DFT-r2SCAN run on BaCuZnP2 in C2/m, monoclinic finished: volume per atom = 21.8 Å³/atom
r2SCAN+rVV10 run on La4BiAs2P in P2/m, monoclinic finished: La 5d orbital occupancy per atom = 1.9, La 4f orbital occupancy per atom = 0.2, occupied La 4f band centre relative to EF = -1.21 eV, Bi 6s orbital occupancy per atom = 1.5, occupied Bi 6s band centre relative to EF = -10.01 eV, Bi 6p orbital occupancy per atom = 3.7
DFT-r2SCAN run on La2Mg3Cu2 in C2/m finished: volume per atom = 23.8 Å³/atom
r2SCAN+rVV10 run on TiSnSe4 in P2/m, monoclinic finished: CIE L* = 62, CIE a* = 5, CIE 1976 b* coordinate = 3, CIELAB chroma C* = 6
DFT-r2SCAN run on HfTa4Nb2 in Ama2, orthorhombic finished: CIE L* = 83, CIE a* = 1, CIE 1976 b* coordinate = 4, CIELAB chroma C* = 4
DFT-r2SCAN run on Rh6In2C in P4/mmm, tetragonal (remark: metallic, and in good metals electrons carry most of the heat) finished: bulk/shear modulus ratio = 2.67, longitudinal speed of sound = 5.41 km/s, transverse speed of sound = 2.71 km/s, average sound velocity = 3.04 km/s, Debye characteristic temperature = 372 K, minimum lattice thermal conductivity = 1.0 W/mK
r2SCAN shifted to the HSE06 gap run on BaEr4Si5O17 in P2_1/m, monoclinic (remark: 4f levels left out) finished: photon energy hν at the 1 per micron onset of direct absorption = 7.35 eV, calculated excess of the optical onset over the energy gap = 0.70 eV, photon energy hν at the 10 per micron onset of direct absorption = 7.90 eV, absorption coefficient at 589 nm from direct transitions = 0.00 per μm, ideal PCE at 0.5 μm absorber thickness (direct transitions only) = 0.0 %
r2SCAN+rVV10 run on C2H10N2OS3W in P21/c finished: volume per atom = 11.3 Å³/atom; vs experimental value: volume = 11.75 Å³/atom (293 K, diffraction)
DFT-HSE06 run on Cs4P3 in Cmcm, orthorhombic finished: calculated smallest valence-to-conduction band separation at the same k-point = 1.01 eV
DFT-r2SCAN run on HfNb2Ge2 in P4/mbm, tetragonal finished: electric field gradient (EFG) Vzz at hafnium nuclei = -10.0 ×10²¹ V/m², Hf quadrupolar asymmetry parameter ηQ = 0.00, Hf quadrupolar coupling constant CQ (absolute value) = 817 MHz, frequency of the uppermost Hf NQR line = 175 MHz, electric field gradient (EFG) Vzz at niobium nuclei = -2.23 ×10²¹ V/m², Nb quadrupolar asymmetry parameter ηQ = 0.28
r2SCAN shifted to the HSE06 gap run on Pr3SiN3Se2 in R-3 finished: no(589 nm) = 2.59, RI at 589 nm (along c) = 2.63
DFT-r2SCAN run on Ba2SrGa in P4/mmm finished: electric field gradient (EFG) Vzz at barium nuclei = 2.93 ×10²¹ V/m², Ba quadrupolar asymmetry parameter ηQ = 0.00, Ba quadrupolar coupling constant CQ (absolute value) = 16.7 MHz, frequency of the uppermost Ba NQR line = 8.35 MHz, electric field gradient (EFG) Vzz at strontium nuclei = 1.71 ×10²¹ V/m², Sr quadrupolar asymmetry parameter ηQ = 0.00
r2SCAN+U run on Fe2BP3O12 in P6_3/m, hexagonal finished: site-averaged Fe spin moment (incl. induced contributions) = 5 Bohr magnetons
DFT-r2SCAN run on Ba2Pd4PtSn3 in P-4m2, tetragonal finished: volume per atom = 23.6 Å³/atom
DFT-r2SCAN run on Mg3AgSn2 in P4/mmm, tetragonal finished: average partial charge on magnesium by Bader partitioning = 1.49 e, average partial charge on silver by Bader partitioning = -1.79 e, average partial charge on tin by Bader partitioning = -1.35 e
DFT-r2SCAN run on NbV2Se4 in C2/m, monoclinic finished: bulk modulus = 73 GPa
DFT-r2SCAN run on CaPd2F6 in C2/c, monoclinic finished: ∂Eg/∂p = -44.0 meV/GPa, calculated band gap volume deformation potential = 1.42 eV, calculated direct-gap volume deformation potential aV = 1.30 eV, B = 32.2 GPa
DFT-r2SCAN run on Sr2In5Sn in I4mm, tetragonal finished: reflectance trough wavelength = 540 nm, reflectance R(λ_dip) = 60 %
DFT-r2SCAN run on Sc4Ni5Al in P4/mmm, tetragonal finished: DOS at EF = 0.58 per eV per atom
DFT-r2SCAN run on Zr3MnCo7Ir in R3m, rhombohedral finished: E_f = -0.30 eV per atom
DFT-r2SCAN run on Ca2Rh3ZnAs4 in P-4m2, tetragonal finished: ε1 at 633 nm = -4.3, ε2 at 633 nm = 9.0
r2SCAN+rVV10 shifted to the HSE06 gap run on C20H6F12O12S4 in P-1, triclinic finished: n (λ = 589 nm, E at 45° to a) = 1.56, refractive index n for 589 nm light polarised at 39° to the c axis = 1.89, principal refractive index at 589 nm (43° from b) = 2.21
r2SCAN+rVV10 run on trigonal Se in P3_121, trigonal finished: Se 4p orbital occupancy per atom = 4.0, occupied Se 4p band centre relative to the VBM = -3.29 eV
r2SCAN+rVV10 shifted to the HSE06 gap run on CmOBr in P4/nmm finished: long-wavelength refractive index = 2.10, optical dielectric constant = 4.39, real part of the complex refractive index at 589 nm = 2.14, long-wavelength Δn = 0.069, double refraction for 589 nm light = 0.074, Abbe number = 37